DFT results

| Crystal | Space group | System | Theory | Remark | Result | expt. |
|---|---|---|---|---|---|---|
| dilute solid solution of antimony in silver held at 240 °C and −0.8 GPa | - | - | PBEsol barriers and modes in the five-frequency model | positive pressure is hydrostatic tension | common logarithm of the diffusion constant of the solute in cm²/sec -17.99 | - |
| CsNa2BN2 | I4/mmm | - | DFT (r2SCAN) | - | volume per atom 17 A^3/atom | - |
| cotunnite-type SrCl2 | Pnma | - | r2SCAN+rVV10 | - | mass density 3.47 g/cm^3; decomposition energy (negative if stable) -278 meV per atom; E_coh 4.45 eV per atom | SrCl2 (Fm-3m): density 3.09 g/cm³, cohesive energy 295.2 kcal/mol |
| Ni3CuAl4 | Im-3m | - | DFT (PBE) | - | magnetic moment 0.0 μB/atom | - |
| Nb2O4BrCl | Pmn21 | - | r2SCAN+rVV10 | - | formation energy -2.4 eV per atom | - |
| NaCuTe | P63/mmc | - | the study of doping limits (r2SCAN+rVV10, against HSE06's band edges) | - | EF − EV at the p-type doping limit -1.06 eV; depth of the n-type pinning level below the bottom of the conduction band 1.47 eV | - |
| NiTi2Te4 | C2/m | - | r2SCAN+rVV10 | - | maximum local magnetic moment 0.53 μB; net magnetization 0.00 T; abs((N_↑ − N_↓)/(N_↑ + N_↓)) at EF 44 % | - |
| (110)-oriented HfPt2 surface | I4/mmm | - | DFT (r2SCAN) | - | work function Φ 4.5 eV | - |
| Nb2TcRhAs2 | Pmc21 | - | DFT (r2SCAN) | - | formation energy -0.6 eV per atom | - |
| LiScO2 | I41/amd | - | DFT (r2SCAN) | - | volume per atom 10 A^3/atom | - |
| SnS doped to 10^18.35 cm⁻³ with sodium and grown at 380 °C with the anion chemical potential a fraction 1 of the way from the anion-poor to the anion-rich limit | - | - | Our DFT code (r2SCAN) | - | log₁₀ of the hole density in cm⁻³ 19.73; acceptor transition level relative to the VBM 0.00141 eV; log10 of the solubility limit in cm⁻³ 20.27; thermodynamic supersaturation -0.368 eV | - |
| Pt/Pd(111) (ε = −1.5%) | - | - | VASP (RPBE) | - | center of the d band -1.97 eV; E_exch with layer 2 (minimum) 0.04 eV; OH scaling-relation residual 0.31 eV; oxygen reduction overvoltage 0.526 V; hydrogen evolution overpotential 0.20 V | - |
| HfOs3B4 | P63/m | - | DFT (r2SCAN) | - | volume per atom 11 A^3/atom | - |
| aluminum-doped 4H-SiC with a doping concentration of 10^20.7 cm⁻³, grown at 1200 °C and anion share 0.9 | - | - | VASP (PBEsol) | in holes, at the solubility limit | log10 of the doping limit per cubic centimeter 18.68 | - |
| Pt3Rh overlayer on Pt(111) (+2% strain, 50 °C) | - | - | Our DFT code (PBE) | - | center of the d band -2.20 eV; E_exch with layer 2 (minimum) -0.31 eV; adsorption energy per adsorbed CO -2.01 eV; stretching frequency ν(M–CO) at the on-top site 514 cm⁻¹; C-O stretch freq. (CO, top site) 2038 cm⁻¹ | - |
| Li2Mg3S4 | R-3m | - | hybrid DFT (HSE06) | - | calculated smallest direct gap 4.72 eV | - |
| LiHg2InTe4 | I-42m | - | derived from a search for surface states (r2SCAN+rVV10) | - | surface-to-bulk band gap ratio at the slab's level of theory 100 % | - |
| (001)-oriented CsZrRh5As2 surface | P4/mmm | - | DFT (PBE) | - | work function Φ 1.2 eV | - |
| La2CuSi2 | Cmcm | - | DFT (r2SCAN) | - | mass density 5.68 g/cm^3; E_coh 4.93 eV per atom; total DOS at the Fermi energy 0.465 per eV per atom | - |
| (221)-oriented SrPd3H surface | Pm-3m | - | r2SCAN+rVV10 | - | E_surf 1.1 J/m² | - |
| WS2 grown at 900 °C with anion share 0, incorporating 30% WSe2 and 10^19 tantalum atoms per cm³ | - | - | VASP (PBEsol with hybrid band edges) | in holes, at the solubility limit | log10 of the doping limit per cubic centimeter 20.14 | - |
| NbIrGe | Pnma | compare: structure | LDA against the same structure | - | E − E_ref (LDA, ref: lower-energy structure in the trial report) 35 meV per atom | - |
| NaSnF3 | R-3 | - | r2SCAN+rVV10 | - | calculated smallest direct gap 4.10 eV | - |
| Os2BeSi | Fm-3m | interstitial H | DFT (r2SCAN) | - | binding energy (BE) of one additional H atom -1.00 eV; relaxation volume of one H interstitial 3.1 Å^3; change in the cell's net magnetic moment due to a single hydrogen interstitial 0.00 μB | - |
| (001)-oriented NaNi2As2 surface | C2/m | ISPIN = 1 | DFT (r2SCAN) | - | E_surf 0.4 J/m² | - |
| antifluorite dirhodium phosphide | - | - | DFT (r2SCAN) | - | magnetic moment 0.0 μB/atom | - |
| Dy3Y2Pd2Pb | C2/m | - | DFT (r2SCAN) | 4f moments left out; the magnetic order is undecided | magnetic moment 0.1 μB/atom | - |
| La3Lu3Se7S2 | P21/m | - | DFT (r2SCAN) | - | volume per atom 26 A^3/atom | - |
| (100)-oriented V2ReTc surface | Fm-3m | - | r2SCAN+rVV10 | - | E_surf 4.2 J/m² | - |
| CsPt2As2 | I4/mmm | - | r2SCAN+rVV10 | - | mass density 8.79 g/cm^3; E_coh 4.31 eV per atom; total DOS at the Fermi energy 0.43 per eV per atom | - |
| RbTaO3 | Pm-3m | - | DFT (r2SCAN) | - | volume per atom 13 A^3/atom | RbTaO3 (C2/m): volume 16.53 Å³/atom (diffraction) |
| LiAlSiO4 | I212121 | - | G0W0@r2SCAN | - | minimum direct band gap Eg (G0W0 on r2SCAN) 8.56 eV; energy of the minimum direct gap above Eg in r²SCAN-based G₀W₀ 0.00 eV | - |